LiFeP (P4/nmm) (+3% uniaxial deformation along [001], cell otherwise fixed) was studied in r²SCAN (remark: without LO-TO splitting), where its highest Γ-point phonon frequency equals 414 cm^-1. W2Mo (P-3m1) (-0.75% biaxial strain in the (0001) plane) was studied in GGA-PBEsol, where its unit-cell parameter a equals 4.417 Å, its lattice parameter c equals 2.743 Å, its density equals 16.61 g/cm3, its average nearest-neighbor distance ⟨d_NN⟩ equals 2.707 Å, its smallest first-neighbour distance of molybdenum equals 2.707 Å and its longest Mo–X distance (X = first-shell neighbor) equals 2.743 Å. Within GGA-PBEsol, AlPt (Pm-3m) (with the lattice vectors of NiPt) is found to have a density of electronic states g(E) within roughly 0.2 eV on either side of the Fermi level of 0.310 states/eV per atom. In4GaAlN6 (Cm) (-3.6% uniaxial strain along [100], other dimensions held) was studied in GGA-PBEsol, where its average electron effective mass equals 0.09 mₑ. Within MACE-MPA-0 (machine-learned potential), GeSb (P63/mmc) is found to have a volume per atom of 25.2 A^3/atom. Experimentally, unstrained HfO2 (monoclinic, P21/c) has a smallest direct gap of 5.61 eV (powder, 300 K, diffuse reflectance). Within HSE06@PBE, HfO2 (P42/nmc) (+1.5% biaxial strain in the (001) plane, other dimensions held) is found to have a computed lowest direct bandgap of 6.435 eV. Within LDA (VWN), EuZnSn (Immm) is found to have a density of electronic states g(E) within roughly 0.2 eV on either side of the Fermi level of 0.973 states/eV per atom, a spin polarisation of the electronic states near the Fermi level of 67.60 % and a largest atomic spin magnetic moment of 6.714 Bohr magnetons. Within rev-vdW-DF2, As4SeO (Pc) (pressurized to 2 GPa) is found to have a longest O–X distance (X = first-shell neighbor) of 1.731 Å and a ΔV/V_0 of -4.742 %. SnCN2 (R-3m) was studied in r²SCAN, where its volume per atom equals 16.2 A^3/atom. InAl3O6 (Cm) (+0.5% biaxial strain in the (001) plane) was studied in GGA-PBE, where its energy relative to the unstrained structure equals 0.539 meV/atom and its direction-averaged in-plane stress σ_ip (positive for tension) equals 1.603 GPa. Nb2O2F3 (C2/c) ((001)-plane biaxial strain: +1%) was studied in GGA-PBE, where its computed E_g equals 0.00 eV. InN ((11-20)-plane biaxial strain: -1.2%) was studied in GGA-PBEsol, where its lowest optical-branch frequency at the BZ center (negative for an imaginary mode) equals 82.10 cm^-1. Within SevenNet-0 (machine-learned potential), Ta3NbSe10 (Pmm2) (remark: without LO-TO splitting) is found to have a highest Γ-point phonon frequency of 257 cm^-1. Within GGA-PBEsol, Si5GeN8 (Pm) (+2.4% strain applied along the [010] axis) is found to have an average electron effective mass of 0.49 mₑ. Within LAK, In2AlP2Sb (Imm2) ((001)-plane biaxial strain: -1%) is found to have a computed lowest direct bandgap of 1.073 eV. Ta4CrC5 (R-3m) was studied in GGA-PBE, where its density of electronic states g(E) within roughly 0.2 eV on either side of the Fermi level equals 0.338 states/eV per atom, its spin polarisation of the electronic states near the Fermi level equals 11.86 % and its largest atomic spin magnetic moment equals 1.722 Bohr magnetons. Within r2SCAN+D4, AuGa2 (Fm-3m) is found to have a bulk modulus of 89 GPa. NiO2 (Cmcm) (with the lattice vectors of CuO2) was studied in PBE+D3(BJ), where its average nearest-neighbor distance ⟨d_NN⟩ equals 1.852 Å and its mean Ni-site bond distance (CN = 4) equals 1.863 Å. Within r²SCAN, Lu3C2I (P-3m1) is found to have a volume per atom of 19.3 A^3/atom. CuAl3 (C2/m) was studied in GGA-PBEsol, where its bulk modulus equals 100 GPa. As measured, unstrained SrSnO3 (orthorhombic, Pnma) has a density of 6.56 g/cm³ (powder, X-ray density). SrSnO3 (Imma) ((001)-plane biaxial strain: +0.75%) was studied in GGA-PBE, where its unit-cell parameter a equals 5.822 Å, its b equals 8.199 Å, its lattice parameter c equals 5.793 Å, its density equals 6.109 g/cm3, its average nearest-neighbor distance ⟨d_NN⟩ equals 2.172 Å and its smallest first-neighbour distance of tin equals 2.084 Å. In the lab, unstrained BaTiO3 (tetragonal, P4mm) shows a band gap of 3.3 eV. Within AM05, rhombohedral BaTiO3 (R3m) (+2% (0001) biaxial strain, out-of-plane dimension fixed) is found to have a computed E_g of 2.55 eV. TlAlH4 (I-4m2) was studied in GGA-PBE, where its computed lowest direct bandgap equals 3.479 eV. Mn2FeZnC (P4/mmm) (+1.6% strain applied along the [001] axis) was studied in GGA-PBE, where its net magnetic moment μ equals 1.21 μ_B/atom.